Simulation summary

DFT (LDA) predicts that Mn2Ge in Fmmm has a DOS near E_F (about ±0.4 eV) of 0.979 states/eV per atom, a spin polarization near E_F of -29.38 % and a maximum local spin moment of 3.667 μB. HSEsol gives a W dopant on a Nb site (W(Nb)) in ordered Ta0.5Nb0.5Ru2Rh in P4/mmm (on 1 of 4 sublattice sites) a DOS near E_F (about ±0.4 eV) of 0.691 states/eV per atom. r2SCAN+SOC gives a neutral Ir vacancy (V(Ir)) in CuIr2Sc3 in Cmmm (24 atoms/cell) a DOS near E_F (about ±0.4 eV) of 0.530 states/eV per atom. DFT-r2SCAN predicts that a neutral Zn-on-Rh antisite (Zn(Rh)) in Zn5Cu2Rh in C2/m (32 atoms/cell) has a DOS near E_F (about ±0.4 eV) of 0.273 states/eV per atom. DFT-r2SCAN gives a neutral Sc vacancy (V(Sc)) (site 2 of 2) in Sc6Mg3O in R-3m (40 atoms/cell) a DOS near E_F (about ±0.4 eV) of 1.157 states/eV per atom. HISS predicts that B substituting for C (next to 3 Si and 1 Ti) in NbTi2Si2C5 in P3m1 (1 in 15) has a DOS near E_F (about ±0.4 eV) of 0.207 states/eV per atom. DFT-r2SCAN predicts that a neutral Fe vacancy (V(Fe)) (site 3 of 6) in PtCoFe9Mn in P4mm (24 atoms/cell) has a DOS near E_F (about ±0.4 eV) of 0.605 states/eV per atom, a spin polarization near E_F of -56.15 %, a cell spin magnetic moment of 59.4 μB and a maximum local spin moment of 3.628 μB. HSE12 gives a neutral Ir vacancy (V(Ir)) in Ir2BaBP in I4mm (25 atoms/cell) a DOS near E_F (about ±0.4 eV) of 0.240 states/eV per atom. OFR2 gives Sr2Ag4Zn3In in P-4m2 a DOS near E_F (about ±0.4 eV) of 0.469 states/eV per atom. TASK gives an Au dopant on a Cu site (Au(Cu)) in Cu3Co2Ti3 in P-62m (on 1 of 9 sublattice sites) a DOS near E_F (about ±0.4 eV) of 0.561 states/eV per atom. r2SCAN+SOC gives Ge substituting for Si (next to 2 C) in Si4C in I41/amd (1 in 40) a DOS near E_F (about ±0.4 eV) of 0.081 states/eV per atom. DFT (LDA) predicts that L21 AlCo2Ta has a DOS near E_F (about ±0.4 eV) of 0.791 states/eV per atom, a spin polarization near E_F of -5.78 % and a maximum local spin moment of 0.721 μB. As measured, it has an ordered moment of 0.75 μB (for Co). DFT-HSE06 gives Pd14CrV in P4/mmm a DOS near E_F (about ±0.4 eV) of 0.653 states/eV per atom, a spin polarization near E_F of 46.48 % and a maximum local spin moment of 3.541 μB. DFT-HSE06 predicts that a Lu dopant on a Sn site (Lu(Sn)) (10-fold site) in Sn3Pt2 in P63/mmc (4.17% Lu doping) has a DOS near E_F (about ±0.4 eV) of 0.265 states/eV per atom. DFT-PBEsol gives CoCuAl4 in P3m1 a DOS near E_F (about ±0.4 eV) of 0.481 states/eV per atom, a spin polarization near E_F of -15.18 % and a maximum local spin moment of 0.611 μB. r2SCAN-L predicts that In4Pd3Pt in R-3m has a DOS near E_F (about ±0.4 eV) of 0.362 states/eV per atom. r2SCAN+SOC gives Sc3ZrPd12 in P4/mmm a DOS near E_F (about ±0.4 eV) of 0.530 states/eV per atom. DFT-r2SCAN predicts that a S dopant on a B site (S(B)) in Fe3ZrB2 in P6/mmm (on 1 of 12 sublattice sites) has a DOS near E_F (about ±0.4 eV) of 0.623 states/eV per atom, a spin polarization near E_F of -42.38 %, a cell spin magnetic moment of 18.77 μB and a maximum local spin moment of 1.350 μB. MS-B86bl gives a Cr dopant on a Zr site (Cr(Zr)) in rock-salt ZrN in Fm-3m (12.5% Cr doping) a DOS near E_F (about ±0.4 eV) of 0.386 states/eV per atom, a spin polarization near E_F of 7.78 %, a cell spin magnetic moment of 2.211 μB and a maximum local spin moment of 2.430 μB. DFT-r2SCAN predicts that a Cl dopant on a Se site (Cl(Se)) (next to 2 Nb and 1 Rh) in NbRhSe2Te2 in Pm (on 1 of 8 sublattice sites) has a DOS near E_F (about ±0.4 eV) of 0.268 states/eV per atom. DFT-r2SCAN gives Si substituting for B in BaScB2O6 in R-3 (1 in 8) a DOS near E_F (about ±0.4 eV) of 0.393 states/eV per atom. DFT-r2SCAN predicts that a neutral C-on-Si antisite (C(Si)) (next to 3 C) in Si3C in P-3m1 (32 atoms/cell) has a DOS near E_F (about ±0.4 eV) of 0.160 states/eV per atom. DFT-HSE06 predicts that TaHf7C6N2 in Cm has a DOS near E_F (about ±0.4 eV) of 0.174 states/eV per atom. OFR2 gives Al substituting for Sn in Zr5Pb3Sn in P63/mcm (1 in 4) a DOS near E_F (about ±0.4 eV) of 0.630 states/eV per atom.